{"formula": "CsBi4Te6", "sg": "C2/m", "xc": "vdW-DF2", "volume [Å³ per atom]": 43, "lab value": "volume 36.49 Å³/atom (293 K, diffraction)"}
{"formula": "GaBr3", "sg": "P21/c", "xc": "SCAN", "volume [Å³ per atom]": 34, "lab value": "volume 32.76 Å³/atom (diffraction)"}
{"formula": "zinc-blende InP", "sg": "F-43m", "xc": "r²SCAN0", "volume [Å³ per atom]": 25, "lab value": "volume 25.27 Å³/atom (diffraction)"}
{"formula": "L12 YPt3", "sg": "Pm-3m", "xc": "PBE", "volume [Å³ per atom]": 18, "lab value": "volume 16.84 Å³/atom (diffraction)"}
{"formula": "fcc Pt", "xc": "PBEsol", "volume [Å³ per atom]": 15, "lab value": "volume 15.08 Å³/atom (diffraction)"}
{"formula": "L21 Ru2MnGa", "xc": "r²SCAN+D4", "volume [Å³ per atom]": 13}
{"formula": "EuB6", "sg": "Pm-3m", "xc": "PBE", "volume [Å³ per atom]": 10, "lab value": "volume 10.51 Å³/atom (diffraction)"}
{"formula": "NdPt2", "sg": "Fd-3m", "xc": "PBE+D3", "volume [Å³ per atom]": 19, "lab value": "volume 18.98 Å³/atom (diffraction)"}
{"formula": "K2NiF4-type Sr2TiO4", "xc": "MACE-MPA-0 (a learned potential that was trained on PBE), at its own relaxed structure and not DFT's", "volume [Å³ per atom]": 14, "lab value": "volume 13.58 Å³/atom (diffraction)"}
{"formula": "ferroelectric LiTaO3", "sg": "R3c", "xc": "r²SCAN", "volume [Å³ per atom]": 11, "lab value": "volume 10.56 Å³/atom (diffraction)"}
{"formula": "rutile SnO2", "sg": "P42/mnm", "xc": "HSE06+D3", "volume [Å³ per atom]": 12, "lab value": "volume 11.97 Å³/atom (diffraction)"}
{"formula": "monoclinic TaNi3", "xc": "OFR2", "volume [Å³ per atom]": 12, "lab value": "TaNi3 (Pmmn): volume 12.34 Å³/atom (diffraction)"}
{"formula": "CeCoIn5", "sg": "P4/mmm", "xc": "revPBE+D3", "volume [Å³ per atom]": 22, "lab value": "volume 22.80 Å³/atom (diffraction)"}
{"formula": "Na2Zn3(SeO3)4", "sg": "C2/c", "xc": "HSE06+D3", "volume [Å³ per atom]": 14, "lab value": "volume 14.16 Å³/atom (293 K, diffraction)"}
{"formula": "Ag8SiS6", "sg": "Pna21", "xc": "optB86b-vdW", "remark": "it relaxed far from the starting structure", "volume [Å³ per atom]": 19, "lab value": "volume 19.59 Å³/atom (diffraction)"}
{"formula": "Nd10OSe14", "sg": "I41/acd", "xc": "optB88-vdW", "volume [Å³ per atom]": 26, "lab value": "volume 25.10 Å³/atom (293 K, diffraction)"}